Compound	Space group	Case	Theory	Remark	Magnetization M [μ_B/atom]	experiment
VSnTeS2Se	Cm	-	DFT-LDA	-	0.15	-
BaAg2VTeS2Se	P1	-	DFT (PBEsol)	-	0.12	-
FeRhNi2	P4/mmm	-	TPSS	-	1.26	-
FeCo4Ni8	C2/m	external pressure of 2 GPa	HSE12	-	1.32	-
Gd2AgZn	P4/mmm	biaxial ε∥ = +2%, (001) plane	DFT (PBEsol)	-	3.65	-
Ti2NiF9	P-3m1	-	WC	-	0.19	-
TaNb2MoCo8	P3m1	external pressure of 10 GPa	r2SCAN meta-GGA	doubtful	1.14	-
Fe2PtNiN	P4/mmm	at 10 GPa	HSE06 hybrid DFT	doubtful: the cells may be in different spin or electronic states, so their differences needn't come from the stated change	1.31	-
Cs2ReF6	P-3m1	-0.75% biaxial strain in the (0001) plane	r2SCAN meta-GGA	-	0.33	-
NbCo4Pt	F-43m	biaxial ε∥ = -1.5%, (001) plane	HSE06 hybrid DFT	-	1.14	-
HfTiVSe6	P3m1	-	HSE12s	-	0.11	-
C6H16CoN10O8	P-1	+3.6% biaxial strain in the (001) plane, other dimensions held	r2SCAN0	-	0.07	-
Ru4Fe2NiAl7	C2/m	-	HISS	-	0.29	-
H4MnO2Cl2	C2/m	uniaxial strain ∥ [001]: -3%	mBJ	not the ground state	0.56	-
Pd5Ni4	I4/mmm	-	DFT (PBEsol)	-	0.51	-
CrSiO3	Pmma	on the lattice of ZnSiO3	r2SCAN meta-GGA	-	0.80	-
Fe5In2Si	Fmmm	-	DFT (PBEsol)	not the ground state	0.00	-
CoFePtNi	P4mm	-	r2SCAN meta-GGA	-	1.56	Fe0.25Co0.25Ni0.25Pt0.25 (alloy, Fm-3m): saturation moment per atom 1.456 μB (50 K, isothermal magnetization curve)
MnRuRhGa	R3m	-	DFT-LDA	-	0.00	-
Nb2Fe3Al	P4/mmm	-	PBEsol+SOC	-	0.17	-
ZnMnAsO	P4/nmm	AFM ↑↑↓↓	SOGGA	-	0.00	-
FeAl	Pm-3m	-	r2SCAN meta-GGA	-	0.37	-
Pb2MnWO6	P2_1/c	-	HSE06 hybrid DFT	not the ground state	0.50	-
TaMnSe5	P2_1/m	FM spin arrangement	BEEF-vdW	-	0.52	-